- titanite-type CaO5Si2: r2SCAN+rVV10 energy of formation -3.19 eV per atom [expt.: CaO5Si2 (P-1): formation enthalpy -2483 kJ/mol (by high-temperature oxide melt calorimetry)]
- BiBr6InRb2 [R3]: DFT-PBEsol bulk modulus 15 GPa